DFT results

DFT-PBEsol predicts that hexagonal AuAg3In2 (P-6m2) has a V/N of 18.5 Å3/atom.
DFT-r2SCAN predicts that cubic Sr2MgReO6 (Fm-3m) has a V/N of 12.2 Å3/atom. Experimentally, Sr2MgReO6 (I4/mmm) has a volume of 12.30 Å³/atom (diffraction).
DFT-PBEsol gives monoclinic Hf2TiN3 (C2/m) a V/N of 10.7 Å3/atom.
DFT-PBEsol gives rhombohedral YAlO3 (R-3c) a V/N of 10.0 Å3/atom. As measured, YAlO3 (P63/mmc) has a volume of 12.34 Å³/atom (diffraction).
DFT-PBEsol predicts that R8 Ge (R-3) has a V/N of 20.6 Å3/atom. As measured, Ge (Fd-3m) has a volume of 22.63 Å³/atom (298 K, diffraction).
DFT-PBE predicts that trigonal SnPbSi (P3m1) has a V/N of 28.4 Å3/atom.
DFT-PBEsol gives tetragonal ScBa2BiO6 (P4/mmm) a V/N of 14.9 Å3/atom.
DFT (LDA) gives orthorhombic NiAuSn8 (C222) a V/N of 22.9 Å3/atom.
DFT-PBEsol predicts that Ti3Nb3Al2C4 (P-3m1) (+2% biaxial strain in the (0001) plane) has a V/N of 13.2 Å3/atom.
DFT-PBEsol predicts that orthorhombic SiO2 (Pnma) has a V/N of 12.4 Å3/atom. Measurements on SiO2 (P3221) find a volume of 13.03 Å³/atom (diffraction).
DFT-PBE gives orthorhombic ordered ZnSe0.5Te0.5 (Pmn21) a V/N of 26.3 Å3/atom.
PET-MAD-S 1.6 (machine-learned potential) predicts that TlPbI3 (Pm-3m) (at 2 GPa) has a V/N of 44.9 Å3/atom. When TlPbI3 (Cmcm) at ambient pressure is measured, the volume is 40.81 Å³/atom (diffraction).
MACE-MPA-0 (machine-learned potential) gives monoclinic LiAg3I4 (C2/m) a V/N of 29.1 Å3/atom.
DFT-PBE predicts that monoclinic Mg2YNbO6 (Cc) has a V/N of 13.3 Å3/atom.
PET-OMat-S (machine-learned potential) gives monoclinic Hf5N5O2 (C2/m) ((001) biaxial strain, ε = -0.8%) a V/N of 11.6 Å3/atom.
DFT (LDA) gives cubic PdTe2 (Pa-3) a V/N of 23.2 Å3/atom. Measurements on PdTe2 (P-3m1) find a volume of 23.90 Å³/atom (113 K, diffraction).